DFT results

[r2SCAN] ThOS (space group #129): unit cell dimension a = 3.977 angstrom, lattice constant c = 6.772 angstrom; vs experiment: a = 3.96, c = 6.75 Å (tetragonal)
[LAK] Li(H2SeO3)(HSeO3) (space group #7): enthalpy of formation = -1.1 eV atom⁻¹; vs experiment: formation enthalpy = -1371.7 kJ/mol (single crystal, 298.15 K, solution calorimetry)
[optB86b-vdW] fluorite EuF2: ωTO(Γ) = 175 cm⁻¹; vs experiment: zone-centre TO phonon = 203 cm⁻¹ (fluorite, 80 K)
[r2SCANh] ZrCl4 (space group P2/c): enthalpy of formation = -2.1 eV atom⁻¹; vs experiment: formation enthalpy = -230 kcal/mol, or -1.99 eV/atom (298 K)
[r2SCAN+rVV10] C15 ZrV2 (space group Fd-3m): spin moment at the V site = 1.12 μB
[rVV10] GdSi (space group Pnma) (remark: in its own antiferromagnetic order): total magnetic moment per atom = 0.0 μB/atom; vs experiment: saturation moment per atom = 3.65 μB (single crystal, in a saturating field, 4.2 K, pulsed-field magnetization up to 40 T)
[PBE] Na2Ta4O11 (space group #167): average volume per atom = 12 Å³/atom; vs experiment: volume = 11.92 Å³/atom (293 K, diffraction)
[r2SCANh] wurtzite ZnO (space group P63mc) (remark: without LO-TO splitting): top zone-centre optical mode = 556 cm⁻¹; vs experiment: highest zone-centre phonon = 551.7 cm⁻¹ (single crystal, 10 K, inelastic neutron scattering)
[r2SCAN+D4] CsGdCdSe3 (space group #63): enthalpy of formation = -1.6 eV atom⁻¹
[RPBE] LaNi12B6 (space group #36): average volume per atom = 11 Å³/atom; vs experiment: volume = 10.37 Å³/atom (diffraction)
[PBEsol] scheelite-type BaWO4 (remark: the highest polar mode's): ωTO(Γ) = 800 cm⁻¹
[vdW-DF-cx] hexagonal MnPtGa (space group P63/mmc): unit cell dimension a = 4.305 angstrom, lattice constant c = 5.427 angstrom; vs experiment: a = 4.331, c = 5.574 Å (300 K, neutron powder diffraction)